First-principles data

DFT (r2SCAN) predicts that BeHgCdO3 (Imm2) has a calculated band gap of 0.0 eV.
LDA+U predicts that Ti3TeO5 (P31m) has a calculated band gap of 1.6 eV.
DFT (PBEsol) gives RbLi2F3 (Immm) (in the unit cell of KLi2F3) a calculated band gap of 7.5 eV.
DFT (PBEsol) gives AlGeP (P3m1) (on the lattice of AlSiP) a calculated band gap of 0.5 eV.
WC gives WNi2 (Immm) (biaxial ε∥ = -1%, (001) plane) a calculated band gap of 0.0 eV.
HISS predicts that Mg3AuCu2 (P-3m1) has a calculated band gap of 0.0 eV.
hybrid DFT (HSE06) gives BaVNiP2 (I-4m2) (-0.8% biaxial strain in the (110) plane) a calculated band gap of 0.0 eV.
DFT (PBEsol) gives SrMgZn2Si2 (C2/m) a calculated band gap of 0.0 eV.
hybrid DFT (HSE06) predicts that GaAl2N3 (Immm) (biaxial ε∥ = -0.75%, (010) plane) has a calculated band gap of 4.2 eV. As measured, GaAl2N3 (alloy, P63mc) has a band gap of 4.87 eV (film, optical transmittance and reflectance).
hybrid DFT (HSE06) gives AgBTe2 (I-42d) a calculated band gap of 1.9 eV.
DFT (r2SCAN) predicts that PtSe (P42/mmc) has a calculated band gap of 0.2 eV.
DFT (PBEsol) predicts that BeCu2SnSe4 (I-42m) (in the unit cell of BeCu2SnS4) has a calculated band gap of 0.0 eV.